DFT results

LuS2 (#14) / DFT-r2SCAN / cell volume per atom: 19.1 Å³ per atom
Cs2CoO3 (C2/m) / r²SCAN+rVV10 / cell volume per atom: 21.4 Å³ per atom
P2Br2Cl5 (#146) / r²SCAN+D4 / cell volume per atom: 31.0 Å³ per atom
Rb4KMnS4 (#15) / DFT-PBE / cell volume per atom: 35.5 Å³ per atom
NbFeGe (#189) / DFT-r2SCAN / cell volume per atom: 14.7 Å³ per atom
Sc2OsC2 (#71) / DFT-r2SCAN / cell volume per atom: 11.9 Å³ per atom
CrTiOCl7 (#44) / DFT-PBE / cell volume per atom: 41.2 Å³ per atom
W2Re3Co3B4 (#6), non-spin-polarized / DFT-r2SCAN / cell volume per atom: 10.5 Å³ per atom
RbCoO2 (#33) / DFT-HSE06 / cell volume per atom: 16.7 Å³ per atom
AcBC2N2 (#2) / DFT-PBEsol / cell volume per atom: 14.8 Å³ per atom
Nb2PSe2 (#166) / DFT-PBE / cell volume per atom: 22.5 Å³ per atom
TlSbO3 (Fd-3m) / DFT-r2SCAN / cell volume per atom: 14.9 Å³ per atom [experiment: TlSbO3 (P6322): volume = 17.40 Å³/atom (diffraction)]